Calculated properties

ordered Sn0.5Si0.5Se2 (space group P-3m1) | MACE-MPA-0 (machine-learned potential) | lowest optical phonon at the zone centre (negative if imaginary): -38.65 cm⁻¹
Pb4Zr2Sb2O13 (space group Imm2) | GGA-PBE | mean electron effective mass: 0.37 m_e
RuCo (space group R-3m) | r²SCAN (remark: not the ground state) | net magnetic moment: 1.14 μB/atom
Cd2Bi (space group P63/mmc), pressure: 3 GPa | GGA-PBE | change in volume: -5.850 %
Ba2ZrSnO6 (space group Fm-3m), shear strain of +2.4% between the [001] and [110] directions | GGA-PBEsol (remark: without LO-TO splitting) | highest zone-center phonon frequency: 770 cm-1
PbSnCl4, sheet, uniaxially strained by +2% along a shortest lattice vector | HSE06@PBE (remark: doubtful: the step to a band edge, which was taken from another method's bands, may not hold here) | ionization energy: 7.42 eV
K3Li3PAs (space group R3m), biaxial ε∥ = -0.8%, (0001) plane | GGA-PBEsol | energy relative to the unstrained cell: 0.550 meV/atom | mean in-plane stress, positive in tension: -0.275 GPa
RuCo3Si4 (space group R3), uniaxial strain ∥ [1-100]: -0.5% | GGA-PBEsol | net magnetic moment: 0.10 μB/atom
LiCaP (space group P-62m) | AM05 | elastic Debye temperature: 532.7 K
LiCoNbO4 (space group P4322) | GGA-PBEsol | formation energy: -1.98 eV/atom
B2 AlRu (space group Pm-3m) | PW91 | volume: 13.6 Å³/atom; vs expt.: volume = 13.39 Å³/atom (diffraction)
rock salt HgS (space group Fm-3m) | r²SCAN | density of states within about 0.2 eV of the Fermi level: 0.438 states/eV per atom | mean Fermi velocity: 5.129 10⁵ m/s
Sc2InAl3Mg3O12 (space group Cm), +1.5% biaxial strain in the (001) plane | GGA-PBEsol | mean electron effective mass: 0.40 m_e
MgIn (space group Pm-3m) | r²SCAN | density: 5.066 g/cm³ | mean distance to the nearest neighbour: 3.094 Å | lattice constant a: 3.573 Å | mean distance from the In site to its 8 nearest neighbours: 3.094 Å
ordered In0.5Al0.5N (space group P3m1) | GGA-PBEsol (remark: without LO-TO splitting) | highest zone-center phonon frequency: 709 cm-1
Bi4Sn (space group I4/mmm) | PET-OMAD-S (machine-learned potential) | shear modulus (Hill average): 12.21 GPa | Young's modulus (Hill average): 34.17 GPa | elastic constant C11: 62.75 GPa | elastic constant C12: 46.65 GPa | elastic constant C13: 55.65 GPa | elastic constant C33: 83.92 GPa